Benchmark for Mg4Rh7P6 (Im-3m)

Volume: calculated: r2SCAN 14.22 Å³/atom; PBE 14.49 Å³/atom; PBEsol 14.02 Å³/atom; r2SCAN+rVV10 14.11 Å³/atom | experiment: 14.18 Å³/atom (diffraction)